According to GGA-PBEsol, In3GaP4 (P-43m) (on the lattice of In3GaAs4) has a Hill shear modulus of 32.28 GPa, a modulus of elasticity (Hill average) of 76.42 GPa, a C11 of 72.59 GPa, a C12 of 24.12 GPa, a C44 of 39.10 GPa and a Hill-averaged Poisson ratio of 0.184.
According to GFN1-xTB (tight binding), a freestanding sheet of ZrSSe (+0.5% biaxial strain in its plane) (remark: without LO-TO splitting) has an ω_max(Γ) of 268 cm^-1.
According to GFN1-xTB (tight binding), ordered Si0.5Sn0.5 (Cm, #8) (+1.5% biaxial strain in the (001) plane, other dimensions held) has an elastic strain energy of 5.591 meV/atom and a half-trace of the in-plane stress tensor (compression negative) of 2.169 GPa.
According to LDA, WTe3O12 (Pmm2, #25) (remark: doubtful: the average over energy may be far from the value at the Fermi level itself, and can even change the other way) has a mean density of states in a window of roughly ±0.4 eV centred on EF of 0.164 states/eV per atom.
According to GGA-PBEsol, CoZnTe2 (P-3m1) has a mean atomic volume of 19.6 Å3/atom.
At the LDA level, BaCaZr2O6 (P4/mmm, #123) shows a computed energy band gap of 3.07 eV.
At the PET-OMAD-S (machine-learned potential) level, ZrTi2NbSi8 (Pm, #6) shows a mean atomic volume of 14.7 Å3/atom.
According to GGA-PBEsol, tetragonal CsO2 (I4/mmm) (+2% biaxial strain in the (001) plane, other dimensions held) has a softest optical mode frequency at q = 0 (negative if unstable) of 108.6 cm^-1.
According to PET-OMAD-S (machine-learned potential), Pb2Cd2SnSe5 (R3m, #160) has a C44 of 32.41 GPa, a Hill-averaged Poisson ratio of 0.320, a speed of sound (longitudinal, polycrystalline) of 3.347 km/s, a transverse sound velocity vt of the polycrystalline aggregate of 1.720 km/s and a Debye characteristic temperature from elastic data of 195.1 K.
As measured, SrSnO3 (Pnma) at ambient pressure has a volume of 13.07 Å³/atom (diffraction). At the GGA-PBEsol level, cubic strontium stannate (at 4 GPa) shows a mean atomic volume of 13.1 Å3/atom.
According to GGA-PBE, CdZnSSe (Pmm2, #25) has a unit-cell edge length a of 4.075 Å, a b of 4.123 Å, a c-axis length of 5.885 Å, a ρ_calc of 4.850 g/cm3 and a mean nearest-neighbor separation of 2.463 Å.
According to LDA, ordered Cs0.75Rb0.25F (Cmmm, #65) (-1.5% uniaxial strain along [100]) has a computed energy band gap of 4.87 eV.